DFT results

At the r2SCAN+U level, rhombohedral CuMoO2 in R-3m (temperature: 300) (remark: without scattering by spins) shows a lattice thermal conductivity in its best direction at 300 K by the Boltzmann equation in r2SCAN+U of 33.27 W/(m K), a mean lattice thermal conductivity with one isotope of each element at 300 K by the Boltzmann equation in r2SCAN+U of 25.92 W/(m K), a lattice thermal conductivity along a at 300 K by the Boltzmann equation in r2SCAN+U of 19.99 W/(m K), a lattice thermal conductivity along b at 300 K by the Boltzmann equation in r2SCAN+U of 19.99 W/(m K) and a lattice thermal conductivity along c at 300 K by the Boltzmann equation in r2SCAN+U of 33.27 W/(m K). According to r2SCAN+U, delafossite AgFeO2 in R-3m (temperature: 300) (remark: without scattering by spins) has a lattice thermal conductivity in its best direction at 300 K by the Boltzmann equation in r2SCAN+U of 27.09 W/(m K), a mean lattice thermal conductivity with one isotope of each element at 300 K by the Boltzmann equation in r2SCAN+U of 20.78 W/(m K), a lattice thermal conductivity along a at 300 K by the Boltzmann equation in r2SCAN+U of 17.34 W/(m K), a lattice thermal conductivity along b at 300 K by the Boltzmann equation in r2SCAN+U of 17.34 W/(m K) and a lattice thermal conductivity along c at 300 K by the Boltzmann equation in r2SCAN+U of 27.09 W/(m K). At the r2SCAN+U level, monoclinic VO(SO4) in C2 (temperature: 300) (remark: without scattering by spins) shows a lattice thermal conductivity in its best direction at 300 K by the Boltzmann equation in r2SCAN+U of 9.22 W/(m K), a mean lattice thermal conductivity with one isotope of each element at 300 K by the Boltzmann equation in r2SCAN+U of 6.67 W/(m K), a lattice thermal conductivity along a at 300 K by the Boltzmann equation in r2SCAN+U of 9.21 W/(m K), a lattice thermal conductivity along b at 300 K by the Boltzmann equation in r2SCAN+U of 2.71 W/(m K) and a lattice thermal conductivity along c at 300 K by the Boltzmann equation in r2SCAN+U of 8.03 W/(m K). In experiments on Cr2O3 (R-3c), the thermal conductivity is 7.5 W/(m K) (ceramic) and the thermal conductivity is 13 W/(m K) (300 K). According to r2SCAN+U, α-Cr2O3 (temperature: 300, grain: 20) (remark: without scattering by spins) has a lattice thermal conductivity in its best direction at 300 K by the Boltzmann equation in r2SCAN+U of 67.12 W/(m K), a mean lattice thermal conductivity with one isotope of each element at 300 K by the Boltzmann equation in r2SCAN+U of 59.13 W/(m K), a lattice thermal conductivity along a at 300 K by the Boltzmann equation in r2SCAN+U of 53.80 W/(m K), a lattice thermal conductivity along b at 300 K by the Boltzmann equation in r2SCAN+U of 53.80 W/(m K) and a lattice thermal conductivity along c at 300 K by the Boltzmann equation in r2SCAN+U of 67.12 W/(m K). At the r2SCAN+U level, MnGe(BO3)2 in R-3 (temperature: 300) (remark: without scattering by spins) shows a lattice thermal conductivity in its best direction at 300 K by the Boltzmann equation in r2SCAN+U of 14.84 W/(m K), a mean lattice thermal conductivity with one isotope of each element at 300 K by the Boltzmann equation in r2SCAN+U of 13.18 W/(m K), a lattice thermal conductivity along a at 300 K by the Boltzmann equation in r2SCAN+U of 14.84 W/(m K), a lattice thermal conductivity along b at 300 K by the Boltzmann equation in r2SCAN+U of 14.84 W/(m K) and a lattice thermal conductivity along c at 300 K by the Boltzmann equation in r2SCAN+U of 9.23 W/(m K). According to r2SCAN+U, CaThV2O8 in I-4 (temperature: 300) has a lattice thermal conductivity in its best direction at 300 K by the Boltzmann equation in r2SCAN+U of 2.69 W/(m K), a mean lattice thermal conductivity with one isotope of each element at 300 K by the Boltzmann equation in r2SCAN+U of 2.56 W/(m K), a share of the heat-carrying phonons' scattering that is by four-phonon collisions at 300 K by the Boltzmann equation in r2SCAN+U of 2.8 %, a free path beyond which half of the heat is carried at 300 K by the Boltzmann equation in r2SCAN+U of 38.2 nm, a lattice thermal conductivity along a at 300 K by the Boltzmann equation in r2SCAN+U of 2.69 W/(m K) and a lattice thermal conductivity along b at 300 K by the Boltzmann equation in r2SCAN+U of 2.69 W/(m K). According to r2SCAN+U, cubic LiTlFe4O8 in F-43m (temperature: 300, grain: 50) (remark: without scattering by spins) has a lattice thermal conductivity in its best direction at 300 K by the Boltzmann equation in r2SCAN+U of 6.82 W/(m K), a mean lattice thermal conductivity with one isotope of each element at 300 K by the Boltzmann equation in r2SCAN+U of 6.85 W/(m K), a lattice thermal conductivity along a at 300 K by the Boltzmann equation in r2SCAN+U of 6.82 W/(m K), a lattice thermal conductivity along b at 300 K by the Boltzmann equation in r2SCAN+U of 6.82 W/(m K) and a lattice thermal conductivity along c at 300 K by the Boltzmann equation in r2SCAN+U of 6.82 W/(m K). At the r2SCAN+U level, orthorhombic NaCuO2 in Cmcm (temperature: 300) shows a lattice thermal conductivity in its best direction at 300 K by the Boltzmann equation in r2SCAN+U of 16.36 W/(m K), a mean lattice thermal conductivity with one isotope of each element at 300 K by the Boltzmann equation in r2SCAN+U of 8.26 W/(m K), a share of the heat-carrying phonons' scattering that is by four-phonon collisions at 300 K by the Boltzmann equation in r2SCAN+U of 15.5 %, a free path beyond which half of the heat is carried at 300 K by the Boltzmann equation in r2SCAN+U of 9.2 nm, a lattice thermal conductivity along a at 300 K by the Boltzmann equation in r2SCAN+U of 3.64 W/(m K) and a lattice thermal conductivity along b at 300 K by the Boltzmann equation in r2SCAN+U of 4.57 W/(m K). According to r2SCAN+U, tetragonal MgNiO2 in I4_1/amd (temperature: 300) (remark: without scattering by spins) has a lattice thermal conductivity in its best direction at 300 K by the Boltzmann equation in r2SCAN+U of 38.76 W/(m K), a mean lattice thermal conductivity with one isotope of each element at 300 K by the Boltzmann equation in r2SCAN+U of 38.74 W/(m K), a lattice thermal conductivity along a at 300 K by the Boltzmann equation in r2SCAN+U of 38.76 W/(m K), a lattice thermal conductivity along b at 300 K by the Boltzmann equation in r2SCAN+U of 38.76 W/(m K) and a lattice thermal conductivity along c at 300 K by the Boltzmann equation in r2SCAN+U of 35.40 W/(m K). At the r2SCAN+U+rVV10 level, orthorhombic NbMoF8 in Cmmm (temperature: 300) (remark: without scattering by spins) shows a lattice thermal conductivity in its best direction at 300 K by the Boltzmann equation in r2SCAN+U of 5.32 W/(m K), a mean lattice thermal conductivity with one isotope of each element at 300 K by the Boltzmann equation in r2SCAN+U of 4.09 W/(m K), a lattice thermal conductivity along a at 300 K by the Boltzmann equation in r2SCAN+U of 5.32 W/(m K), a lattice thermal conductivity along b at 300 K by the Boltzmann equation in r2SCAN+U of 1.73 W/(m K) and a lattice thermal conductivity along c at 300 K by the Boltzmann equation in r2SCAN+U of 5.20 W/(m K). At the r2SCAN+U level, cubic MgCoMo4O8 in F-43m (temperature: 300) (remark: without scattering by spins) shows a lattice thermal conductivity in its best direction at 300 K by the Boltzmann equation in r2SCAN+U of 21.41 W/(m K), a mean lattice thermal conductivity with one isotope of each element at 300 K by the Boltzmann equation in r2SCAN+U of 22.16 W/(m K), a lattice thermal conductivity along a at 300 K by the Boltzmann equation in r2SCAN+U of 21.41 W/(m K), a lattice thermal conductivity along b at 300 K by the Boltzmann equation in r2SCAN+U of 21.41 W/(m K) and a lattice thermal conductivity along c at 300 K by the Boltzmann equation in r2SCAN+U of 21.41 W/(m K). At the r2SCAN+U level, CuBe4CoO6 in P-3m1 (temperature: 300, grain: 1000) shows a lattice thermal conductivity in its best direction at 300 K by the Boltzmann equation in r2SCAN+U of 165.26 W/(m K), a mean lattice thermal conductivity with one isotope of each element at 300 K by the Boltzmann equation in r2SCAN+U of 128.37 W/(m K), a share of the heat-carrying phonons' scattering that is by four-phonon collisions at 300 K by the Boltzmann equation in r2SCAN+U of 4.3 %, a free path beyond which half of the heat is carried at 300 K by the Boltzmann equation in r2SCAN+U of 74.3 nm, a lattice thermal conductivity along a at 300 K by the Boltzmann equation in r2SCAN+U of 165.26 W/(m K) and a lattice thermal conductivity along b at 300 K by the Boltzmann equation in r2SCAN+U of 165.26 W/(m K).